First-principles data

## Zr3TiO8 (I-42m)
PBEsol results
mass density: 5.699 g/cm³
mean nearest-neighbour (NN) spacing: 1.979 Å
unit cell dimension a: 5.022 Å
lattice parameter c: 10.39 Å
average distance between Zr and its 4 nearest neighbours: 2.097 Å
average distance between Ti and its 4 nearest neighbours: 1.852 Å

## chalcopyrite copper thiogallate(110) surface (I-42d), 7.6 Å slab
HSEsol results
computed band gap E_g: 2.49 eV
observed: bulk CuGaS2 (I-42d): band gap = 2.35 eV (powder, 295 K, diffuse reflectance)

## Al1 Ga1 Lu6 O12 (R-3)
PBE results
remark: doubtful: it includes the strain energy of another functional's geometry
energy of mixing ΔE_mix (reference states: Lu3AlO6 and Lu3GaO6, both in space group R-3): -4.740 meV atom⁻¹

## Ta2W (Fmmm), (100) surface, 8.1 Å film
PET-OMat-S (machine-learned potential) results
surface formation energy: 2.97 J m⁻²

## Nb1 Se4 V1(001) surface (P21/c), 11.5 Å slab
PBEsol results
E_vac − E_F: 5.02 eV

## ZrC, (001) film, about 9 Å thick, with Hf for the outermost Zr
RPBE results
DOS within ~0.2 eV of E_F: 0.162 states/eV per atom

## hafnium germanate (HfGeO4) (Pc)
GW (G0W0@PBEsol) results
computed band gap E_g: 5.19 eV

## Fe3 Mn1 Ni12 (P4/mmm)
optB88-vdW results
DOS within ~0.4 eV of E_F: 0.899 states/eV per atom
degree of spin polarisation around E_F: -39.74 %
maximum local spin moment: 3.225 μB

## O5 Ta1 V1(010) surface (P21/m), 9.3 Å slab
PBEsol results
electron affinity: 5.26 eV

## monoclinic indium(II) selenide, two-dimensional crystal, number of layers: 1
r2SCAN+D4 results
computed minimum direct energy gap: 2.412 eV
observed: bulk InSe (rhombohedral, R3m): smallest direct gap = 1.35 eV

## GeBi2Te4 (R-3m), sheet, 2 layers
rVV10 results
electron affinity: 4.46 eV

## Al2 As1 P1 (P-4m2)
GFN1-xTB (tight binding) results
atomic volume: 21.4 Å³ per atom

## Ge2SiC (P-4m2), neutral C-on-Si antisite, 32-atom cell
PBEsol results
DOS within ~0.4 eV of E_F: 0.083 states/eV per atom

## Al1 As1 In1 P1 (R3m), neutral aluminum vacancy (V_Al), supercell of 28 atoms
PBE results
average outward displacement of the defect's nearest neighbors: -0.109 Å
maximum host-atom displacement: 0.609 Å

## Mn1 Zn1(110) surface (Pm-3m), 17.0 Å slab
LDA results
remark: not the ground state
DOS within ~0.2 eV of E_F: 0.771 states/eV per atom
degree of spin polarisation around E_F: -61.59 %
maximum local spin moment: 3.136 μB

## half-Heusler ScNiSb (F-43m), (110) surface, 6.4 Å film
SevenNet-l3i5 (machine-learned potential) results
surface formation energy: 1.25 J m⁻²

## Mo1 S4 Ti1 (P-1)
r2SCAN+rVV10 results
DOS within ~0.4 eV of E_F: 0.533 states/eV per atom

## Al2 As1 In8 P6 Sb3 (Pm)
LDA results
mass density: 4.990 g/cm³
mean nearest-neighbour (NN) spacing: 2.540 Å
unit cell dimension a: 7.258 Å
unit cell dimension b: 4.231 Å
lattice parameter c: 17.48 Å
cell angle beta (conventional cell): 97.72 degrees

## K3 Na1 O6 Se1 Te1 (P3)
SevenNet-l3i5 (machine-learned potential) results
E_f: -1.49 eV atom⁻¹

## As2 Bi3 Ge3 Sb1 Se12, two-dimensional crystal
r²SCAN results
remark: doubtful: the cell and its end members may not have kept one structure
E_mix (reference: GeBiSbSe4 and GeBiAsSe4 sheets of the same type): -7.062 meV atom⁻¹

## Lu1 Sc7 Te1 (P-6)
PBE results
atomic volume: 24.9 Å³ per atom

## SC16 aluminium arsenide(001) surface, 13.9 Å slab
HSE06@PBE results
ionization energy: 5.65 eV
observed: AlAs (F-43m): ionisation energy = 6 eV

## Bi1 Ge1 Sb3 Se8 Sn1, two-dimensional crystal
r²SCAN results
remark: doubtful: it includes the strain energy of another functional's geometry
E_f: -0.26 eV atom⁻¹

## H6 K1 Rb2 Sc1 (Fm-3m)
PBE results
low-frequency dielectric constant: 15.5

## As1 Ga3 P2 (Imm2)
PET-OMat-S (machine-learned potential) results
E_f: -0.39 eV atom⁻¹

## MnP-type chromium(III) phosphide(010) surface (Pnma), 9.1 Å slab
r²SCAN results
remark: doubtful
DOS within ~0.2 eV of E_F: 0.827 states/eV per atom

## Ru2 Ta1 Ti1(110) surface (P4/mmm), 6.5 Å slab
WC results
DOS within ~0.2 eV of E_F: 0.772 states/eV per atom

## Fe3 Ni1(010) surface (Cmmm), 7.8 Å slab
WC results
remark: doubtful: it includes the strain energy of another functional's geometry
surface formation energy: 2.60 J m⁻²

## HfTiSO (P3m1), neutral S vacancy, 36-atom cell
PBEsol results
average outward displacement of the defect's nearest neighbors: -0.038 Å
maximum host-atom displacement: 0.072 Å

## wurtzite indium mononitride(11-20) surface, 3.5 Å slab
PBE+D4 results
ionization energy: 5.44 eV

## Fe3 Sn1, (0001)-oriented film, ca. 8 Å thick
PBEsol results
unit cell dimension a: 5.352 Å
mean nearest-neighbour (NN) spacing: 2.498 Å
separation of the outermost nuclei along the surface normal: 6.964 Å

## Cl2 I1 Na3 (P-3m1), sulfur dopant on an iodine site (S_I), (0001) biaxial strain ε_∥ = +2.4% (ordered-cell indexing), 1 of 4 sublattice sites
PBE results
remark: doubtful
total spin magnetic moment of the cell: 1 μB